Formula	Symmetry	System	Theory	Result	measured
MgCdTe₂	P4̄m2, tetragonal	substitutional Bi on the Te site	the study of a defect (r²SCAN+rVV10, against HSE06's band edges)	defect's formation energy in mid-gap, under the growth that favours it 1.30 eV	-
monoclinic NbTe₂	-	-	vdW-DF3-opt2	density 7.40 g/cm³; energy above competing phases -51 meV/atom; states at Fermi level 0.40 per eV per atom	density 7.62 g/cm³
Co₂FeAl	Fm3̄m, cubic	-	r2SCAN	formation energy -0.39 eV/atom	Co2FeAl (alloy, Pm-3m): formation enthalpy -90 kJ/mol (298 K, high-temperature direct synthesis calorimetry)
NaInW2O8	P2/c	neutral O vacancy, O-rich	r2SCAN	formation energy 4.32 eV	-